First-principles data

DFT (LDA) run on CoGe₂ (cobalt digermanide) (No. 64), compare: mixture finished: volume in the local-density approximation = 13.63 Å³/atom, E_f (LDA) = -0.259 eV/atom
DFT (LDA) run on AgCa₂Sr (No. 63), compare: elements finished: volume in the local-density approximation = 32.90 Å³/atom, E_f (LDA) = -0.187 eV/atom, highest LDA on-site magnetic moment = 0.00 μ_B
DFT (LDA) run on NbTi₅C₄ (No. 12), compare: mixture finished: volume in the local-density approximation = 11.75 Å³/atom, E_f (LDA) = -0.763 eV/atom, highest LDA on-site magnetic moment = 0.00 μ_B
DFT (LDA) run on La₃SiN (No. 62), compare: mixture finished: volume in the local-density approximation = 23.60 Å³/atom, E_f (LDA) = -0.947 eV/atom, highest LDA on-site magnetic moment = 0.00 μ_B
DFT (LDA) run on CaAuBi (F-43m), compare: mixture finished: volume in the local-density approximation = 25.77 Å³/atom, E_f (LDA) = -0.794 eV/atom; vs experiment: volume 26.80 Å³/atom (diffraction)
DFT (LDA) run on Ga₂SrGe₂O₈ (No. 15), compare: structure finished: volume in the local-density approximation = 14.47 Å³/atom, E_f (LDA) = -2.264 eV/atom; vs experiment: Ga2SrGe2O8 (P21/c): volume 14.68 Å³/atom (diffraction)
DFT (LDA) run on Al₂Zr₅C₃ (No. 166), compare: mixture finished: volume in the local-density approximation = 15.86 Å³/atom, E_f (LDA) = -0.762 eV/atom
DFT (LDA) run on orthorhombic lutetium tungstate, compare: mixture finished: volume in the local-density approximation = 19.49 Å³/atom, E_f (LDA) = -2.855 eV/atom
DFT (LDA) run on Ni₄HfAs₂ (No. 136), compare: elements finished: volume in the local-density approximation = 12.49 Å³/atom, E_f (LDA) = -0.574 eV/atom, highest LDA on-site magnetic moment = 0.00 μ_B
DFT (LDA) run on NbTi₂Ge₂ (No. 127), compare: mixture finished: volume in the local-density approximation = 15.38 Å³/atom, E_f (LDA) = -0.704 eV/atom
DFT (LDA) run on TiN (titanium nitride), compare: elements finished: volume in the local-density approximation = 9.07 Å³/atom, E_f (LDA) = -2.147 eV/atom; vs experiment: volume 9.51 Å³/atom (diffraction), formation enthalpy -336 kJ/mol (NaCl type, 298 K)
DFT (LDA) run on InGe₆Te₈ (No. 148), compare: mixture finished: volume in the local-density approximation = 27.81 Å³/atom, E_f (LDA) = -0.015 eV/atom
DFT (LDA) run on L12 Ni₃Ge (No. 221), compare: elements finished: volume in the local-density approximation = 10.62 Å³/atom, E_f (LDA) = -0.356 eV/atom; vs experiment: formation enthalpy -117 kJ/mol, or -0.303 eV/atom
DFT (LDA) run on calcite lutetium borate, compare: structure finished: volume in the local-density approximation = 10.83 Å³/atom, E_f (LDA) = -3.375 eV/atom; vs experiment: volume 11.31 Å³/atom (diffraction)
DFT (LDA) run on Zr3Cd3O (Fd-3m), compare: mixture finished: volume in the local-density approximation = 17.36 Å³/atom, E_f (LDA) = -0.977 eV/atom
DFT (LDA) run on Cu₂LiSi (No. 225), compare: mixture finished: volume in the local-density approximation = 11.04 Å³/atom, E_f (LDA) = -0.275 eV/atom; vs experiment: volume 12.04 Å³/atom (diffraction)
DFT (LDA) run on Co₄Fe (No. 87), compare: elements finished: volume in the local-density approximation = 10.35 Å³/atom, E_f (LDA) = 0.126 eV/atom, highest LDA on-site magnetic moment = 2.51 μ_B
DFT (LDA) run on AuSi (No. 63), compare: mixture finished: volume in the local-density approximation = 20.81 Å³/atom, E_f (LDA) = -0.041 eV/atom
DFT (LDA) run on Re₃Ta₅ (No. 123), compare: elements finished: volume in the local-density approximation = 16.01 Å³/atom, E_f (LDA) = -0.358 eV/atom
DFT (LDA) run on BiCuBa (No. 194), compare: mixture finished: volume in the local-density approximation = 28.58 Å³/atom, E_f (LDA) = -0.568 eV/atom; vs experiment: volume 30.43 Å³/atom (diffraction)
DFT (LDA) run on LaRuGe (P4/nmm), compare: mixture finished: volume in the local-density approximation = 20.87 Å³/atom, E_f (LDA) = -0.687 eV/atom
DFT (LDA) run on Rh₅NiTa₂ (No. 55), compare: elements finished: volume in the local-density approximation = 13.58 Å³/atom, E_f (LDA) = -0.589 eV/atom
DFT (LDA) run on Co₂₀Ti₃B₆ (No. 225), compare: mixture finished: volume in the local-density approximation = 9.26 Å³/atom, E_f (LDA) = -0.425 eV/atom, highest LDA on-site magnetic moment = 0.85 μ_B
DFT (LDA) run on CuFe₂Ge₂ (No. 51), compare: mixture finished: volume in the local-density approximation = 12.21 Å³/atom, E_f (LDA) = -0.145 eV/atom, highest LDA on-site magnetic moment = 0.96 μ_B; vs experiment: volume 13.39 Å³/atom (diffraction)